- Ta2O5 (Cmmm): PBE calculated energy band gap 2.21 eV [experiment: Ta2O5 (phase not stated): band gap = 3.9 eV]
- alpha-copper indium diselenide, (1 1 0) facet, d_slab = 8.2 Å: HSEsol calculated energy band gap 1.53 eV [experiment: bulk CuInSe2 (I-42d): band gap = 1.0 eV]
- sodium carbide (I41/acd), (1 1 0) facet, d_slab = 9.6 Å: PBE calculated energy band gap 3.35 eV
- wurtzite indium antimonide: PBE calculated energy band gap 0.00 eV [experiment: InSb (ZnS type, F-43m): band gap = 0.17 eV (298 K)]
- GeSb2Se4 (R3m), sheet, 2 layers: HSEsol (remark: doubtful: the step to a band edge, which was taken from another method's bands, may not hold here) calculated energy band gap 0.00 eV
- HfTiVN3 (P3m1), (11-20) surface, 9.2 Å film: PBE (remark: doubtful) calculated energy band gap 0.00 eV
- HgZnSeTe (P3m1), (11-20) surface, 8.6 Å film: LAK calculated energy band gap 1.50 eV
- MgZnGe2O6 (R3): HSE06@PBE calculated energy band gap 4.89 eV
- silica (I-4), (1 1 0) facet, d_slab = 18.8 Å: PBE0@PBE calculated energy band gap 6.42 eV [experiment: bulk SiO2 (phase not stated): band gap = 9.0 eV (300 K)]
- ordered Ga0.5Al0.5N (P4/mmm), (1 1 0) facet, d_slab = 12.4 Å: HSE06@PBE calculated energy band gap 2.04 eV
- ordered Cd0.5Zn0.5S (R3m), (11-20) facet, d_slab = 5.9 Å: HSE06 calculated energy band gap 3.15 eV
- Rb3AgCr2O8 (P-3m1): PBE+U calculated energy band gap 2.70 eV
- AgCuNiSn (Pmn21), (1 0 0) facet, d_slab = 8.9 Å: LDA calculated energy band gap 0.00 eV
- Al2NP (P3m1), (11-20) facet, d_slab = 10.5 Å: r2SCAN+rVV10 calculated energy band gap 1.36 eV
- Janus SnSSe (P3m1), sheet, 1 layer: HSE06 calculated energy band gap 1.64 eV [experiment: SnSSe (alloy, P-3m1): band gap = 1.59 eV (nanostructure, diffuse reflectance)]
- molybdenum diselenide (P21/m): HSE06 calculated energy band gap 0.00 eV [experiment: MoSe2 (P63/mmc): band gap = 1.1 eV (indirect)]
- Ga3Te2S, sheet: r2SCAN calculated energy band gap 2.02 eV
- BaSrZr2O6 (Fm-3m): r2SCAN calculated energy band gap 3.81 eV
- NiFe, thin film exposing the (101) face, thickness ~8 Å, Pt replacing the outermost Fe atoms: PBEsol calculated energy band gap 0.00 eV
- hexagonal zinc telluride (P63mc): HSE06@PBE calculated energy band gap 1.94 eV [experiment: ZnTe (P63mc): band gap = 2.3 eV (nanostructure, micro-photoluminescence of single nanowires at room temperature)]
- willemite-II silicon nitride: r2SCAN calculated energy band gap 4.74 eV [experiment: Si3N4 (amorphous): band gap = 5.0 eV (approximate value)]
- Janus PtSSe (P3m1), sheet, 1 layer: PBE calculated energy band gap 1.53 eV
- cesium peroxide (Immm), (0 1 0) facet, d_slab = 9.5 Å: HSE06@PBE calculated energy band gap 2.57 eV
- AgTlSe (Pnma), (0 1 0) facet, d_slab = 4.7 Å: HSE06@PBE calculated energy band gap 1.75 eV
- molybdenum trioxide-II (P21/m), two-dimensional (2D) nanosheet, 2 ML: vdW-DF-cx calculated energy band gap 1.57 eV [experiment: bulk MoO3 (α): band gap = 3.0 eV (approximate, reported values vary from 2.7 to 3.2 eV)]
- W2Ni3Si Laves phase, (10-10) facet, d_slab = 4.1 Å: r2SCAN calculated energy band gap 0.00 eV
- In2Ga2AlP5 (R3m), (11-20) facet, d_slab = 8.0 Å: PBE calculated energy band gap 1.41 eV
- MgZnO2 (Cm), (010) surface, 4.9 Å film: LDA calculated energy band gap 2.00 eV [experiment: Mg0.5Zn0.5O (alloy): band gap = 4.5 eV (film)]
- LaFe2P2, (101) film, about 7 Å thick (on the ordered crystal's own axes): PBEsol (remark: doubtful) calculated energy band gap 0.00 eV
- iridium, (0 0 1) facet, d_slab = 17.3 Å: PBEsol calculated energy band gap 0.00 eV [experiment: bulk Ir (Fm-3m): band gap = 0 eV (a metal, no gap)]
- CoPtGeSi (P21), (100) surface, 9.5 Å film: PBEsol calculated energy band gap 0.00 eV
- barium hafnium sulfide (P3m1): PBE0@PBE calculated energy band gap 3.08 eV